DFT results

* As6Ga5In (0 1 0) surface (Cm), 18.2 Å film: PBEsol electron affinity 4.21 eV
* L11 CuNi (10-10) surface (R-3m), 4.3 Å film: PW91 work function 4.73 eV
* CdZn3SeSTe2 (Cm), neutral Se-on-Cd antisite, 32-atom cell: PBE mean outward shift of the defect site's first shell of neighbours 0.070 Å, largest shift of a host atom 0.281 Å
* CoNiSi4 (11-20) surface (R-3m), 5.7 Å film: LDA work function 5.03 eV
* TaVC2 (P4/mmm): PET-OMAD-S (machine-learned potential) energy of formation -0.56 eV per atom
* In5P3Sb2 (Imm2): r²SCAN volume 29.2 Å³ per atom
* Re (P63/mmc), neutral Re interstitial, 36-atom cell: PBE largest shift of a host atom 1.092 Å
* ordered Si2.5Ge1.5C (R3m), neutral C vacancy (site 2 of 2), 30-atom cell, from the pure elements: PBEsol (remark: doubtful) defect formation energy -1.21 eV
* B20 CoSi (0 0 1) surface (P2_13), 11.1 Å film: PET-OMAD-S (machine-learned potential) surface energy 2.18 J/m²
* MoAs (P63/mmc): PBEsol density of states within about 0.4 eV of the Fermi level 0.482 states/eV per atom
* CoAl2O4 (Fd-3m), neutral Al vacancy, 28-atom cell: PBE (remark: doubtful) net spin moment of the cell 0.001 μB, largest spin moment on one atom 2.865 μB
* CaMgTe2 (P3m1), neutral Ca vacancy, under +1.2% of biaxial strain in the (0001) plane, 36-atom cell: PBEsol theoretical widest gap near the Fermi level 0.991 eV, theoretical gap between filled and empty levels 0.585 eV
* CuPt-ordered In0.5Ga0.5P (R3m): HSE06 theoretical band gap 1.41 eV [lab value: band gap 1.8 eV (CuPt-ordered, 298 K, approximate, spontaneously ordered sample)]
* PtSiZr (0 0 1) surface (Pnma), 7.6 Å film: PW91 work function 3.63 eV
* Li3Mg2 (P-1), neutral Li vacancy (next to 10 Li and 4 Mg), 35-atom cell: PBE mean outward shift of the defect site's first shell of neighbours -0.049 Å, largest shift of a host atom 0.289 Å
* AuAl, (001) film, about 12 Å thick, with Ge for the outermost Al: PBEsol work function 4.51 eV
* ordered Al0.75Ga0.25P0.75As0.25 (Amm2): PBEsol mean distance from Al to its 4 nearest neighbours 2.390 Å
* CaO4Se (I4_1/a), neutral Se vacancy, 24-atom cell: PBEsol net spin moment of the cell 2 μB, largest spin moment on one atom 0.341 μB
* CGa2N7Sc6 (Cm), far pair: r²SCAN shortest distance between the two C atoms 5.247 Å
* MoNiO6Sr2 (I4/m), Fe substitutional on Ni, 1 in 4: r²SCAN (remark: doubtful: it includes the strain energy of another functional's geometry) substitution energy 0.23 eV
* NbSSe (Pm), neutral H interstitial, 36-atom cell: r2SCAN+D3(BJ) density of states within about 0.4 eV of the Fermi level 0.518 states/eV per atom
* AgTeTl (0 1 0) surface (Pnma), 4.9 Å film: PBEsol theoretical band gap 0.51 eV
* ordered GeS0.5Se0.25Te0.25 (Pm), N substitutional on S (site 2 of 2), 12.5% N: rVV10 theoretical widest gap near the Fermi level 0.656 eV, theoretical gap between filled and empty levels 0.000 eV
* BaS2 (C2/c): GW (G₀W₀@PBE) theoretical band gap 3.23 eV [lab value: BaS2 (C2/c): band gap 2.72 eV (nanostructure, diffuse reflectance)]